Simulation summary

Crystal & Space group & Theory & Remark & Result & experimental value \\
\hline
PdPTe & Pbcn & r2SCAN+rVV10 & - & hole density of states mass 2.4 m_e; effective density of valence states at 300 K 9.5e+19 per cm³; distance to the next valence band 0.04 eV & - \\
Cs2TlBiBr6 (cesium thallium bismuth bromide) & P2_1/c & r2SCAN+rVV10 & - & volume 40 Å³/atom & - \\
BaSr2AgCl8 & P-1 & r2SCAN+rVV10 & - & volume 28 Å³/atom & - \\
MnSb4O6Cl2 & P2_12_12_1 & r2SCAN+U & - & volume 19 Å³/atom & volume = 18.14 Å³/atom (293 K, diffraction) \\
Bi(SeO3)Br & P2_12_12_1 & DFT (r2SCAN) & - & electrons per atom (filled shells, Br 4p) 5.4; band centre from the valence band top (filled shells, Br 4p) -1.21 eV; electrons per atom (filled shells, O 2p) 4.9; band centre from the valence band top (filled shells, O 2p) -2.64 eV & - \\
CaAg2InF8 (calcium silver indium fluoride) & P2/m & DFT (r2SCAN) & - & nearest neighbours (In–F) 2.13 Å; nearest neighbours (Ag–F) 2.20 Å; nearest neighbours (Ca–F) 2.34 Å & - \\
Ti3Nb3Sb2 (titanium niobium antimonide) & Pmm2 & DFT (r2SCAN) & - & elastic constant (C44) 17.0 GPa; elastic constant (C55) 48.6 GPa; elastic constant (C66) 38.1 GPa & - \\
KIn2UCl8 & P2/m & r2SCAN+rVV10 & - & site moments (U) 1.17 μB & - \\
AuSnF6 (gold tin fluoride) & P-1 & r2SCAN+rVV10 & - & mean Bader basin volume (Au) 18.7 Å³; mean Bader basin volume (Sn) 9.4 Å³; mean Bader basin volume (F) 14.4 Å³ & - \\
intermetallic CaPd12Bi3 & P4/mmm & DFT (r2SCAN) & - & mean interband ε2 from 800 to 2500 nm 45 & - \\
intermetallic HfTiMnRh & P4mm & DFT (r2SCAN) & - & interband ε2 (3 eV) 24; interband ε2 (5 eV) 13 & - \\
K2PbRh2O6 (potassium lead rhodium oxide) & C2/m & DFT (r2SCAN) & - & elastic constant (C11) 207 GPa; elastic constant (C12) 72.8 GPa; elastic constant (C13) 34.4 GPa; elastic constant (C22) 220 GPa; elastic constant (C23) 42.6 GPa; elastic constant (C33) 112 GPa & - \\
CaMgGe (calcium magnesium germanide) & Pnma & GW (G0W0@HSE06) & - & calculated least direct gap 0.69 eV; quasiparticle weight at valence top 0.76; quasiparticle weight at conduction bottom 0.77; calculated band gap with spin-orbit coupling 0.54 eV; calculated least direct gap with spin-orbit coupling 0.66 eV & - \\
intermetallic PdAuIn2 & P-3m1 & DFT (r2SCAN) & - & formation energy -0.4 eV/atom & - \\
Cs2KAg2F7 (cesium potassium silver fluoride) & I4/mmm & DFT (r2SCAN) & - & nearest neighbours (Ag–F) 2.11 Å; nearest neighbours (K–F) 2.97 Å; nearest neighbours (Cs–F) 3.00 Å & - \\
Sr2Rh4Sb3As & P-4m2 & DFT (r2SCAN) & - & states at the Fermi level 0.49 per eV per atom & - \\
LaPtAlSi2 & I4mm & hybrid DFT (HSE06) & - & calculated band gap 0.0 eV & - \\
NbNi6Ga & P-6m2 & DFT (r2SCAN) & - & interband ε2 (0.5 eV) 58; interband ε2 (0.75 eV) 67; interband ε2 (1 eV) 65; interband ε2 (1.25 eV) 42; interband ε2 (1.5 eV) 39; interband ε2 (2 eV) 34 & - \\
AgCoRhF6 & P312 & r2SCAN+U & - & bulk over shear modulus 3.38; longitudinal sound speed 3.96 km/s; transverse sound speed 1.83 km/s; mean sound speed 2.06 km/s; Debye temperature 254 K; minimum lattice thermal conductivity 0.73 W/(m K) & - \\
intermetallic Ca2PtCu3Sn4 & P-4m2 & DFT (r2SCAN) & - & calculated band gap 0.0 eV & - \\
YPd4As2 & P42/mnm & DFT (r2SCAN) & - & electrons per atom (filled shells, As 4p) 3.6; band centre from the Fermi level (filled shells, As 4p) -4.36 eV & - \\
Fr2HgSe (francium mercury selenide) & Fm-3m & r2SCAN+rVV10 shifted to the HSE06 gap & - & direct absorption at 589 nm 0.00 per μm; efficiency of an ideal solar cell 0.5 μm thick by direct absorption 11.4 % & - \\
C6H8N2O4 & P2_1/c & hybrid DFT (HSE06) & - & calculated band gap 2.8 eV & - \\
weberite-type Sm3TaO7 & Cmcm & DFT (r2SCAN) & 4f levels left out & gap slope with pressure -0.7 meV/GPa; calculated gap slope with log volume 0.12 eV; calculated least direct gap slope with log volume 0.08 eV; hydrostatic bulk modulus 168 GPa & - \\
Sc8Ge3BiTe4 & R-3m & DFT (r2SCAN) & - & interband ε2 (0.5 eV) 0.49; interband ε2 (0.75 eV) 2.4; interband ε2 (1 eV) 9.1; interband ε2 (1.25 eV) 14; interband ε2 (1.5 eV) 18; interband ε2 (2 eV) 15 & - \\
intermetallic MgNi2Sn2 & Pmmn & DFT (r2SCAN) & - & reflectance (450 nm) 46 %; reflectance (550 nm) 49 %; reflectance (633 nm) 56 %; reflectance (650 nm) 58 % & - \\
Na3PmTb2Te6 & C2/m & r2SCAN+rVV10 shifted to the HSE06 gap & - & refractive index at 589 nm (perpendicular to the ab plane) 2.77; refractive index at 589 nm (along b) 3.10; refractive index at 589 nm (along a) 3.10 & - \\
BrCl & Cmcm & r2SCAN+rVV10 & - & volume 28 Å³/atom & - \\
Cu2GaTe3 (copper gallium telluride) & Cc & r2SCAN+rVV10 & - & field gradient Vzz (Ga) -2.14 ×10²¹ V/m²; field gradient's asymmetry (Ga) 0.91; quadrupole coupling size (Ga) 8.84 MHz; highest NQR line (Ga) 4.99 MHz & - \\
ordered YMg0.2Zn0.8 & P4/mmm & DFT (r2SCAN) & - & colour CIELAB (L*) 77; colour CIELAB (a*) -2; colour CIELAB (b*) 2; colour CIELAB (C*) 2 & - \\
CsAlH & R-3m & r2SCAN+rVV10 shifted to the HSE06 gap & - & calculated onset above band gap 0.06 eV; onset of direct absorption at 10 per μm 1.02 eV; direct absorption at 589 nm 32 per μm; efficiency of an ideal solar cell 0.5 μm thick by direct absorption 8.0 % & - \\
intermetallic MgIn4Ga & Pmmm & DFT (r2SCAN) & - & width of hyperbolic range 0.00 eV; mean interband ε2 from 800 to 2500 nm 79 & - \\